Simulation summary

ordered In₀.₅Ga₀.₅Se₀.₅Te₀.₅ (R3m) by PET-OMAD-S+D3(BJ) (machine-learned potential) -> V/N 28 Å^3/atom
PtSbF (P3m1), at 2 GPa by optB88-vdW -> V/N 19 Å^3/atom
Ge₉Si₅ (R3m), -1.6% equibiaxial strain in (0001) by MACE-MPA-0 (machine-learned potential) -> V/N 22 Å^3/atom
scandium orthotantalate (ScTaO₄) (Cmc2₁), at 10 GPa by GGA-PBEsol -> V/N 12 Å^3/atom
BaPbTiSnO₆ (Imm2) by GGA-PBE -> V/N 15 Å^3/atom
zirconium mononitride (ZrN) (P6₃/mmc), -1.5% equibiaxial strain in (0001) by GGA-PBE -> V/N 12 Å^3/atom; vs observed: unstrained ZrN (Fm-3m): volume = 11.99 Å³/atom (diffraction)
InAl₃NAs₃ (Cm), +2% equibiaxial strain in (001) by GFN1-xTB (tight binding) -> V/N 20 Å^3/atom
ordered LiTa₀.₅Nb₀.₅O₃ (P4/m), at 6 GPa by GGA-PBEsol -> V/N 11 Å^3/atom
ordered Ge₀.₅Sn₀.₅S (P4mm), at 8 GPa by rev-vdW-DF2 -> V/N 19 Å^3/atom
Sn₃PO₄F₃ (R3), +1% equibiaxial strain in (0001) by GGA-PBE -> V/N 19 Å^3/atom; vs observed: unstrained Sn3PO4F3 (R3): volume = 17.34 Å³/atom (diffraction)
In4PAsSb2 (R3m) by PET-OMat-S (machine-learned potential) -> V/N 32 Å^3/atom
willemite-II trisilicon tetranitride, uniaxial strain ε = +0.75% along [111] by GFN1-xTB (tight binding) -> V/N 10 Å^3/atom; vs observed: unstrained Si3N4 (P63/m): volume = 10.42 Å³/atom (diffraction)
TaNb₄CN₄ (Amm2), at 12 GPa by r²SCAN -> V/N 11 Å^3/atom
KBiO2 (P4mm) by PBE+D3(BJ) -> V/N 18 Å^3/atom; vs observed: KBiO2 (C2/c): volume = 18.92 Å³/atom (diffraction)
CuInSe2 (P-4m2), +1% biaxial strain in the (001) plane by GGA-PBEsol -> V/N 24 Å^3/atom; vs observed: unstrained CuInSe2 (I-42d): volume = 24.24 Å³/atom (diffraction)
Hf2S2SeTe (P3m1), +1.2% biaxial strain in the (0001) plane by rev-vdW-DF2 -> V/N 25 Å^3/atom